Crystal & Symmetry & Functional & Mean atomic volume [A^3/atom] & measured \\
\hline
titanium(III) chloride & No. 63 & DFT (PBE) & 31.0 & TiCl3 (R-3): volume 24.04 Å³/atom (diffraction) \\